Calculated properties

ordered Zr$_{0.25}$Ti$_{0.75}$O$_2$ (P2/m, no. 10) / DFT-PBE / formation energy -3.17 eV per atom
PdPtCoFe$_9$ (Pm, no. 6) / DFT-PBEsol / formation energy 0.02 eV per atom
NbHf$_2$Pb$_3$O$_9$ (P4/mmm, no. 123) / DFT-PBE / formation energy -2.37 eV per atom
ordered Hf$_{0.75}$Zr$_{0.25}$S$_2$ (Amm2, no. 38) / SevenNet-0 (machine-learned potential) / formation energy -1.39 eV per atom
Al$_2$YLaO$_6$ (P-3m1, no. 164) / DFT-r2SCAN / formation energy -3.41 eV per atom
HfZrTa2O8 (Pm) / SevenNet-0 (machine-learned potential) / formation energy -2.95 eV per atom
ZnS (P6$_3$/mmc, no. 194) / DFT-PBEsol / formation energy -0.54 eV per atom [experiment: ZnS (F-43m): formation enthalpy = -206.1 kJ/mol]
RuCoSi$_2$ (P4mm, no. 99) / DFT-PBEsol / formation energy -0.51 eV per atom
NbCoSe$_4$ (P-6m2, no. 187) / DFT (LDA) (remark: doubtful: it includes the strain energy of another functional's geometry) / formation energy -0.56 eV per atom
InSc$_2$N$_3$ (C2/m, no. 12), C2/m atomic arrangement with 50% mixed pairs / DFT-PBE / formation energy -1.13 eV per atom
NiPt$_2$Fe (P3m1, no. 156) / PET-OMat-S (machine-learned potential) / formation energy -0.07 eV per atom
AlScO$_3$ (R3c, no. 161) / DFT-r2SCAN / formation energy -3.58 eV per atom
WSiC2 (I-42d) / DFT-r2SCAN (remark: doubtful: it includes the strain energy of another functional's geometry) / formation energy 0.40 eV per atom
HfZnAu$_2$S$_4$ (I-42m, no. 121) / PET-MAD-S 1.6 (machine-learned potential) / formation energy -0.71 eV per atom
Hf2ZrTiO8 (Pmm2) / SCAN (remark: doubtful: it includes the strain energy of another functional's geometry) / formation energy -3.69 eV per atom
RbCsGe$_2$Br$_6$ (Pm, no. 6) / DFT (LDA) (remark: doubtful: it includes the strain energy of another functional's geometry) / formation energy -1.30 eV per atom
Mn3Pd3AsP2 (P-6) / DFT-PBEsol / formation energy -0.34 eV per atom
Zn2Al2O5 (P63/mmc) / SevenNet-l3i5 (machine-learned potential) / formation energy -2.24 eV per atom
Hf$_2$GeSiO$_8$ (I-4m2, no. 119) / DFT-PBEsol / formation energy -2.94 eV per atom
MgRbCsSe$_2$ (P-4m2, no. 115) / PET-OMat-S+D3(BJ) (machine-learned potential) / formation energy -0.83 eV per atom
CoCuP (P-62m, no. 189) / DFT-PBE / formation energy -0.07 eV per atom
Ni$_{20}$FeMn$_2$Be$_6$ (Fm-3m, no. 225) / DFT-PBE / formation energy -0.11 eV per atom
Sn$_2$Ni$_2$CuAg$_3$ (Pm, no. 6) / vdW-DF-cx (remark: doubtful: it includes the strain energy of another functional's geometry) / formation energy 0.06 eV per atom
ordered Ta$_{0.5}$Nb$_{0.5}$Ni$_3$ (P4/mmm, no. 123) / DFT-PBE / formation energy -0.18 eV per atom
CrLu$_3$O$_6$ (Cmc2$_1$, no. 36) / PBE+U / formation energy -3.58 eV per atom
Ni$_2$IrPtSi$_2$ (P3m1, no. 156) / PET-OMat-S (machine-learned potential) / formation energy -0.48 eV per atom
Mn3AlC (Pm-3m), spins ferromagnetic / DFT-PBEsol / formation energy -0.25 eV per atom
fluorite TiO$_2$ (Fm-3m, no. 225) / DFT-r2SCAN (remark: doubtful: it includes the strain energy of another functional's geometry) / formation energy -3.09 eV per atom [experiment: TiO2 (phase not stated): formation enthalpy = -944.7 kJ/mol (298 K)]
Cr$_2$AgK$_3$O$_8$ (P-3m1, no. 164) / DFT-PBE / formation energy -1.81 eV per atom
PbMgF4 (Pmn21) / DFT-PBE / formation energy -2.81 eV per atom
MgGeSi2P4 (I-4) / DFT-PBE / formation energy -0.16 eV per atom
Zr2HfSiO8 (I-4) / MACE-MPA-0+D3(BJ) (machine-learned potential) / formation energy -3.47 eV per atom